Computed values

According to r2SCAN+SOC, ordered Hf<sub>0.25</sub>Zr<sub>0.75</sub> (No. 25) has an electronic DOS in a window of about ±0.4 eV centered on the Fermi energy of 0.973 states/eV per atom.

According to r2SCAN+rVV10, Ba3MgO (Pm-3m) has an electronic DOS in a window of about ±0.4 eV centered on the Fermi energy of 0.867 states/eV per atom.

According to HSE06, a neutral Ba-on-La antisite (Ba<sub>La</sub>) in barium lanthanum manganese oxide BaLa<sub>2</sub>Mn<sub>2</sub>O<sub>7</sub> (No. 139) (24-atom host supercell) has an electronic DOS in a window of about ±0.4 eV centered on the Fermi energy of 0.039 states/eV per atom, a spin polarisation near the Fermi level of 100 %, a net spin magnetic moment per cell of 15 Bohr magnetons and a maximum spin magnetic moment on a single atom of 3.580 Bohr magnetons.

At the GAM level, P substituting for N (next to 6 Zr) in HfZr3N4 (P4/mmm) (1 in 16) shows an electronic DOS in a window of about ±0.4 eV centered on the Fermi energy of 0.350 states/eV per atom.

At the r2SCAN level, a Sb substitutional on Nb (Sb<sub>Nb</sub>) in A15 Nb<sub>3</sub>Rh (1 of 24 replaced) shows an electronic DOS in a window of about ±0.4 eV centered on the Fermi energy of 0.799 states/eV per atom.

At the PBEsol level, intermetallic Mo<sub>2</sub>NiAl<sub>9</sub> (No. 1) shows an electronic DOS in a window of about ±0.4 eV centered on the Fermi energy of 0.466 states/eV per atom.

At the BEEF-vdW level, Au2Cu3Zn3 (Pmmm) shows an electronic DOS in a window of about ±0.4 eV centered on the Fermi energy of 0.267 states/eV per atom.

According to BLYP, intermetallic Ru<sub>3</sub>Co<sub>2</sub>RhAl<sub>6</sub> (No. 65) has an electronic DOS in a window of about ±0.4 eV centered on the Fermi energy of 0.619 states/eV per atom and a mixing enthalpy with respect to P4/mmm RuCoAl<sub>2</sub> and P4/mmm RuRhAl<sub>2</sub> of 7.530 meV atom⁻¹.

According to HSE12s, Al substituting for Pt (next to 8 Ag and 4 Pt) in Pt5Ag6 (Cm) (1 in 15) has an electronic DOS in a window of about ±0.4 eV centered on the Fermi energy of 0.348 states/eV per atom.

At the HSE06 level, intermetallic Ca<sub>2</sub>Au<sub>4</sub>AgAl<sub>3</sub> (No. 115) shows an electronic DOS in a window of about ±0.4 eV centered on the Fermi energy of 0.352 states/eV per atom.

At the vdW-DF-C09 level, a Co substitutional on Cr (Co<sub>Cr</sub>) in trichromium silicide (No. 223) (1 of 24 replaced) shows an electronic DOS in a window of about ±0.4 eV centered on the Fermi energy of 0.762 states/eV per atom.

At the r2SCAN+SOC level, a neutral interstitial H atom (H<sub>i</sub>) in intermetallic Ta<sub>2</sub>W<sub>4</sub>Mo (No. 166) (28-atom host supercell) shows an electronic DOS in a window of about ±0.4 eV centered on the Fermi energy of 0.352 states/eV per atom.

According to optPBE-vdW, intermetallic TiNb<sub>3</sub>Co<sub>7</sub>Cu (No. 160) has an electronic DOS in a window of about ±0.4 eV centered on the Fermi energy of 1.404 states/eV per atom.

At the HISS level, Hf substituting for Zr in Zr2N2Te (P-3m1) (1 in 12) shows an electronic DOS in a window of about ±0.4 eV centered on the Fermi energy of 0.062 states/eV per atom.

According to HSE06+D3(BJ), Pt5SSe9 (P3m1) has an electronic DOS in a window of about ±0.4 eV centered on the Fermi energy of 0.129 states/eV per atom.

At the SOGGA level, the titanium chromium nitride Ti<sub>3</sub>CrN<sub>4</sub> (No. 47) shows an electronic DOS in a window of about ±0.4 eV centered on the Fermi energy of 0.471 states/eV per atom, a spin polarisation near the Fermi level of 10.28 % and a maximum spin magnetic moment on a single atom of 2.198 Bohr magnetons.

According to HISS, a Zn substitutional on In (Zn<sub>In</sub>) (next to 2 In and 10 Ir) in intermetallic Ir<sub>5</sub>In<sub>3</sub> (No. 65) (16.7% Zn substitution) has an electronic DOS in a window of about ±0.4 eV centered on the Fermi energy of 0.436 states/eV per atom.

At the HSE06 level, an Al substitutional on Si (Al<sub>Si</sub>) in niobium chromium silicide Nb<sub>2</sub>Cr<sub>3</sub>Si (No. 194) (1 of 6 replaced) shows an electronic DOS in a window of about ±0.4 eV centered on the Fermi energy of 0.345 states/eV per atom.

According to PBEsol, the manganese germanide Mn<sub>3</sub>Ge (No. 194) has an electronic DOS in a window of about ±0.4 eV centered on the Fermi energy of 1.229 states/eV per atom, a spin polarisation near the Fermi level of 39.83 % and a maximum spin magnetic moment on a single atom of 1.465 Bohr magnetons. Experiment gives Mn3Ge (P63/mmc) an ordered moment of 2.2 μB (hexagonal, breathing kagome, for Mn, 10 K, polarized neutron diffraction).

At the WC level, a Li substitutional on Mg (Li<sub>Mg</sub>) (site 1 of 2) in intermetallic Mg<sub>3</sub>Pt<sub>12</sub>Au (No. 123) (1 of 6 replaced) shows an electronic DOS in a window of about ±0.4 eV centered on the Fermi energy of 0.812 states/eV per atom.

According to HSE06, a neutral Mn vacancy (V<sub>Mn</sub>) in intermetallic MnPt<sub>2</sub>Cu<sub>5</sub> (No. 55) (32-atom host supercell) has an electronic DOS in a window of about ±0.4 eV centered on the Fermi energy of 0.204 states/eV per atom, a spin polarisation near the Fermi level of -0.80 %, a net spin magnetic moment per cell of 4.889 Bohr magnetons and a maximum spin magnetic moment on a single atom of 4.350 Bohr magnetons.

According to BEEF-vdW, Hf<sub>6</sub>C<sub>3</sub>N<sub>2</sub>O (No. 2) has an electronic DOS in a window of about ±0.4 eV centered on the Fermi energy of 0.231 states/eV per atom.

According to r2SCAN, a neutral Si vacancy (V<sub>Si</sub>) (next to 1 Mo, 3 Si and 8 Ti) in titanium molybdenum silicide Ti<sub>4</sub>MoSi<sub>3</sub> (No. 65) (32-atom host supercell) has an electronic DOS in a window of about ±0.4 eV centered on the Fermi energy of 0.736 states/eV per atom.

According to PBEsol, a neutral Sc vacancy (V<sub>Sc</sub>) (site 2 of 2) in Sc<sub>6</sub>Se<sub>5</sub>S (No. 12) (36-atom host supercell) has an electronic DOS in a window of about ±0.4 eV centered on the Fermi energy of 0.462 states/eV per atom.

According to TASK, a Ga substitutional on Al (Ga<sub>Al</sub>) (site 2 of 4) in intermetallic ScHf<sub>3</sub>Al<sub>8</sub> (No. 8) (1 of 24 replaced) has an electronic DOS in a window of about ±0.4 eV centered on the Fermi energy of 0.295 states/eV per atom.

According to r2SCAN, a neutral native Al interstitial (Al<sub>i</sub>) in intermetallic Au<sub>3</sub>GaAl<sub>2</sub> (No. 11) (24-atom host supercell) has an electronic DOS in a window of about ±0.4 eV centered on the Fermi energy of 0.218 states/eV per atom.

According to HSE12s, a neutral Ta vacancy (V<sub>Ta</sub>) in zirconium tantalum antimonide Zr<sub>5</sub>TaSb<sub>2</sub> (No. 15) (32-atom host supercell) has an electronic DOS in a window of about ±0.4 eV centered on the Fermi energy of 0.765 states/eV per atom.

At the r2SCAN+SOC level, Zr<sub>3</sub>NiAuCuAl<sub>3</sub> (No. 143) shows an electronic DOS in a window of about ±0.4 eV centered on the Fermi energy of 0.458 states/eV per atom.

According to BEEF-vdW, a Zr substitutional on Ti (Zr<sub>Ti</sub>) (next to 4 Co, 6 Ti and 4 W) in intermetallic Ti<sub>4</sub>WCo<sub>3</sub> (No. 123) (1 of 16 replaced) has an electronic DOS in a window of about ±0.4 eV centered on the Fermi energy of 1.064 states/eV per atom.

According to PBEsol, Al substituting for Ga in Mn3Ga (P21/m) (1 in 8) (remark: doubtful) has an electronic DOS in a window of about ±0.4 eV centered on the Fermi energy of 1.113 states/eV per atom, a spin polarisation near the Fermi level of -0.77 % and a maximum spin magnetic moment on a single atom of 2.084 Bohr magnetons.

At the HSE12s level, an Y substitutional on Hf (Y<sub>Hf</sub>) in hafnium germanide Hf<sub>2</sub>Ge (No. 140) (1 of 16 replaced) shows an electronic DOS in a window of about ±0.4 eV centered on the Fermi energy of 0.371 states/eV per atom.

At the r2SCAN level, TiMoSiC3 (P3m1) shows an electronic DOS in a window of about ±0.4 eV centered on the Fermi energy of 0.222 states/eV per atom.